rev-vdW-DF2 predicts that Cl incorporated on the Se sublattice (site 4 of 4) in Cd₇HgSe₆Te₂ in Amm2 (1 in 12) has a computed electronic gap between occupied and empty levels of 0.000 eV. r²SCAN gives a (112̄0)-oriented surface of lead tin selenide Pb₄SnSe₅ in R3̄m (6.6 Å film) an electron affinity χ of 4.00 eV. SevenNet-0+D3(BJ) (machine-learned potential) gives BaSeS in Cc a V/N of 30.9 Å^3/atom. BLYP gives scheelite-type bismuth arsenate (001) (8.7 Å film) an electron affinity χ of 4.39 eV. In the lab, TaP (α) shows a density of 11.04 g/cm³ (X-ray). PBE predicts that tantalum phosphide in Fdd2 has an a-axis lattice constant of 4.720 angstrom, a cell parameter along the b axis of 4.721 angstrom, a cell parameter along the c axis of 11.40 angstrom, a mass density of 11.08 g/cc, a mean NN distance of 2.532 angstrom and an avg. distance from Ta to its 6 NNs of 2.539 angstrom. GFN1-xTB (tight binding) predicts that diamond-cubic Ge in Fd-3m has a density of electronic states g(E) within roughly 0.4 eV on either side of the Fermi level of 0.060 states/eV per atom. r²SCAN gives Sc8AlInN10 in P-1 an electron effective mass m* of 0.36 m₀. r2SCAN+rVV10+SOC gives intermetallic PtRu₂GaAl₂ (100) in Cmmm (6.4 Å film) an electronic density of states at the Fermi level N(EF) of 0.613 states/eV per atom. Experiment gives the (110) surface of ZnSe (F-43m) an electron affinity of 4.12 eV ((110) face, photoemission ionisation energy minus band gap). AM05 predicts that zinc blende ZnSe (110) in F4̄3m (12.2 Å film) has an electron affinity χ of 3.93 eV. PBE predicts that the cadmium zinc selenide CdZnSe₂ in P3m1 has a V/N of 26.6 Å^3/atom. In the lab, TiSi2 (Fddd) shows a work function of 4.53 eV (photoemission in ultrahigh vacuum). PBEsol predicts that the (100) surface of C49 TiSi2 in Cmcm (5.3 Å film) has a work function φ of 4.43 eV. PBEsol gives a (010)-oriented surface of lead zirconium sulfide PbZrS₃ in Pnma (7.4 Å film) an ionisation energy of 5.91 eV. HSE06 predicts that SnGe₃Si₂N₈ in Pm has a computed maximum bandgap in the neighbourhood of the Fermi energy of 3.606 eV and a computed electronic gap between occupied and empty levels of 3.606 eV. SevenNet-0 (machine-learned potential) gives lanthanum nickel borocarbide in I4/mmm a V/N of 11.8 Å^3/atom. PBE+D3 predicts that a (112̄0)-oriented surface of gallium aluminum antimonide GaAlSb₂ in R3m (6.5 Å film) has a work function φ of 4.77 eV. Measurements on bulk MoB2 (hexagonal, P6/mmm) find a band gap of 0 eV (metallic, no gap). LDA predicts that alpha-molybdenum diboride (112̄0) (13.6 Å film) has a computed Eg of 0.00 eV.